DFT results

HgIn2SnP4 [I-42m] by HSE06 hybrid DFT => net spin moment 0.00 μ_B/atom
HfKCsO$_{3}$ [Pnma] by r2SCAN meta-GGA => net spin moment 0.00 μ_B/atom
InMnRb$_{6}$O$_{6}$ [P2$_{1}$], temperature: 300 by r2SCAN+U (remark: without scattering by spins) => lattice thermal conductivity along the most conductive direction at 300 K (BTE, r2SCAN+U) 0.84 W/m-K, average κ$_{L}$ at 300 K without isotope scattering (r2SCAN+U, phonon BTE) 0.66 W/m-K, r2SCAN+U phonon thermal conductivity in the a direction at 300 K from Boltzmann transport theory 0.77 W/m-K, lattice thermal conductivity along the b axis at 300 K (BTE, r2SCAN+U) 0.55 W/m-K, κ$_{L}$ along c at 300 K (r2SCAN+U, phonon BTE) 0.63 W/m-K
K$_{3}$C$_{4}$S [R$\bar{3}$m] by r2SCAN+rVV10 => optical transmission window width above the lowest-energy plasmon 1.55 eV, width of the photon-energy interval showing hyperbolic behaviour 0.47 eV, chroma 22, lightness in CIE L*a*b* colour space 23, a* (CIE 1976 L*a*b*) 17, CIELAB b* -13
VCuCs$_{2}$Te$_{3}$S [P$\bar{1}$], temperature: 300 by Boltzmann equation in r2SCAN => average κ$_{L}$ (r2SCAN, 300 K) 0.30 W/m-K, worst-direction phonon thermal conductivity k$_{ph}$ at 300 K (Boltzmann transport, r2SCAN) 0.16 W/m-K, κ$_{L}$,max/κ$_{L}$,min at 300 K (r2SCAN, BTE) 3.22, r2SCAN Boltzmann-equation mean phonon linewidth relative to frequency at 300 K 5.75 %, coherence fraction κ$_{C}$/(κ$_{P}$ + κ$_{C}$) at 300 K from r2SCAN BTE calculations 30.00 %
(10$\bar{1}$4) CaGe$_{3}$Te$_{4}$ surface [R3m] by r2SCAN+rVV10 => γ$_{surf}$ 0.50 J/m²
Nb$_{2}$MgO$_{4}$ [Pmma] by r2SCAN+rVV10 with independent particles and HSE06's gap, at long wavelengths => independent-particle birefringence Δn in the long-wavelength limit 0.981, long-wavelength refractive index (IPA) 2.80
AlO$_{2}$H [Pmn2$_{1}$] by r2SCAN meta-GGA => shear modulus μ 147 GPa, elastic modulus 344 GPa [expt.: shear modulus = 145.2 GPa (single crystal, Brillouin scattering)]
Hf2Zr3B10 [P6/mmm], spin-orbit: if heavy by the Boltzmann equation for a metal (r2SCAN, scaled by Ziman's formula, with PBEsol's spin-orbit correction) => r2SCAN Ziman electron-phonon resistivity at 77 K, SOC-corrected where applicable 0.33 μΩ-cm
ilmenite-type VCuO$_{3}$ [R$\bar{3}$] by r2SCAN's bands fitted to HSE06's (with spin-orbit coupling) => electronic band gap used (HSE06 hybrid functional, spin-orbit effects included) 1.70 eV
Hf2ZrB2C2 [R-3m], spin-orbit: if heavy by the Boltzmann equation for a metal (r2SCAN, scaled by Ziman's formula, with PBEsol's spin-orbit correction) => r2SCAN Ziman electron-phonon resistivity at 77 K, SOC-corrected where applicable 0.97 μΩ-cm
Hf$_{2}$CN [R$\bar{3}$m] by r2SCAN meta-GGA => formation enthalpy -1.56 eV per atom